Calculated properties

Q: What does DFT-r2SCAN give for Ta4Ru (I4/m)?
A: The maximum ρλ over the transport axes is 13.9 ×10⁻¹⁶ Ω m².

Task: estimate the DFT-r2SCAN result for SrMg5Al2 (Immm).
Answer: elastic shear modulus 24.0 GPa, modulus of elasticity in tension 59.7 GPa, Poisson's coefficient ν 0.24, volumetric mass density 2.17 g/cm³, bulk modulus 38.7 GPa and universal elastic anisotropy index 1.4

Q: What does DFT-r2SCAN give for Au3AlBi2 (Pm)?
A: The interband part of Im ε(ω) at a photon energy of 3 eV is 12 and the interband part of Im ε(ω) at a photon energy of 5 eV is 4.7.

Task: estimate the DFT-r2SCAN result for DyRu2Ge2 (I4/mmm).
Answer: density of states at the Fermi energy 0.43 per eV per atom

Task: estimate the r²SCAN+rVV10 result for AgI4 (P1).
Answer: mean atomic volume 38.6 Å³ per atom

Q: What does DFT-r2SCAN give for V7Sn (I4/mmm)?
A: The stiffness matrix element C11 is 235 GPa, the stiffness matrix element C12 is 106 GPa, the stiffness matrix element C13 is 104 GPa, the stiffness matrix element C33 is 214 GPa, the stiffness matrix element C44 is 67.0 GPa and the stiffness matrix element C66 is 73.4 GPa.

Task: estimate the r²SCAN+rVV10 result for ZnC8O4F4·4H2O (P-1).
Answer: mean atomic volume 9.2 Å³ per atom
In experiments on it, the volume is 10.02 Å³/atom (293 K, diffraction).

Q: What does DFT-r2SCAN give for Y4ScIr5 (P4/mmm)?
A: The reflectance at 450 nm is 30 %, the reflectance at 550 nm is 53 %, the reflectance at 633 nm is 67 % and the reflectance at 650 nm is 68 %.

Q: What does DFT-r2SCAN give for Cu3Au2 (C2/m)?
A: The ratio of absorption cross-section to particle volume for a small sphere suspended in water at wavelengths of 400 to 700 nm is 28 μm²/μm³ and the ratio of absorption cross-section to particle volume for a small sphere suspended in water at wavelengths of 700 to 1350 nm is 1.9 μm²/μm³.

Task: estimate the DFT-r2SCAN result for LaRuPd2Al4 (R-3m).
Answer: absolute value of the nuclear quadrupole coupling constant of ruthenium 4.90 MHz, maximum ruthenium nuclear quadrupole resonance (NQR) frequency 1.47 MHz, principal EFG component Vzz at the Pd site -1.86 ×10²¹ V/m², quadrupole asymmetry parameter for palladium 0.00, absolute value of the nuclear quadrupole coupling constant of palladium 29.7 MHz and maximum palladium nuclear quadrupole resonance (NQR) frequency 8.92 MHz

Q: What does DFT-r2SCAN give for Ca4InAl (C2/c)?
A: The ratio of absorption cross-section to particle volume for a small sphere suspended in water at wavelengths of 400 to 700 nm is 36 μm²/μm³ and the ratio of absorption cross-section to particle volume for a small sphere suspended in water at wavelengths of 700 to 1350 nm is 4.8 μm²/μm³.

Task: estimate the DFT-r2SCAN result for Zr5Sn3C (P6_3/mcm).
Answer: Zr-4d N(EF) per eV per Zr atom 0.96, Sn-5s N(EF) per eV per Sn atom 0.006, Sn-5p N(EF) per eV per Sn atom 0.15 and C-2p N(EF) per eV per C atom 0.17

Q: What does r²SCAN+rVV10 give for MgTlP (R-3m)?
A: The N(EF) including spin-orbit coupling is 0.07 per eV per atom.

Task: estimate the DFT-r2SCAN result for VNiZn (I4mm).
Answer: mean atomic volume 12.3 Å³ per atom

Task: estimate the r²SCAN+U result for BiNiB3O7 (Aem2).
Answer: magnitude of the Ni spin magnetic moment with spin-orbit coupling 1.68 μ_B

Task: estimate the r²SCAN + spin-orbit coupling result for La4N2Se3 (C2/c).
Answer: magnitude of the valence-band spin splitting 0.00 meV, valence-band spin-splitting strength αv 0.00 eV Å, spin splitting of the conduction band 0.00 meV and spin-splitting coefficient α for conduction electrons 0.00 eV Å

Q: What does DFT-r2SCAN give for BaY2F8 (I-42m)?
A: The average volume of barium atoms by Bader partitioning is 26.0 Å3, the average volume of yttrium atoms by Bader partitioning is 12.6 Å3 and the average volume of fluorine atoms by Bader partitioning is 17.7 Å3.

Task: estimate the DFT-HSE06 result for MgCoMn3O8 (C2/m).
Answer: max. abs. magnetic moment per Mn atom (within atomic spheres) 3.37 μ_B

Task: estimate the DFT-r2SCAN result for Ni3Pd2AuSe8 (R3m).
Answer: compression modulus 92 GPa

Task: estimate the r²SCAN shifted to the HSE06 gap result for Cs2Ga2As2O7 (Imm2).
Answer: direct absorption onset at α = 1 μm⁻¹ 5.13 eV, calculated absorption onset energy minus bandgap 0.22 eV, direct absorption onset at α = 10 μm⁻¹ 5.48 eV, direct-transition absorption coefficient α(589 nm) 0.00 per μm and η_max of an ideal 0.5 μm thick solar cell (direct transitions only) 0.0 %

Q: What does DFT-r2SCAN give for La5Y2Sc (Pbam)?
A: The minimum lanthanum–yttrium bond distance d_min is 3.57 angstrom and the minimum lanthanum–scandium bond distance d_min is 3.61 angstrom.

Task: estimate the r²SCAN+rVV10 result for Ni2HfTe3 (P2_1/m).
Answer: N(EF) including spin-orbit coupling 0.65 per eV per atom

Q: What does r²SCAN+rVV10 give for Tl3US4 (Cmmm)?
A: The n(Tl 6s) per atom summed over filled states is 1.9, the normalized first moment of the occupied Tl 6s projected density of states about the VBM is -4.56 eV, the n(Tl 6p) per atom summed over filled states is 0.9, the n(U 6d) per atom summed over filled states is 2.6, the n(U 5f) per atom summed over filled states is 2.8 and the normalized first moment of the occupied U 5f projected density of states about the VBM is -1.27 eV.

Q: What does DFT-r2SCAN give for Ba6Pd2Ag (P-31m)?
A: The interband part of Im ε(ω) at a photon energy of 3 eV is 5.0 and the interband part of Im ε(ω) at a photon energy of 5 eV is 2.2.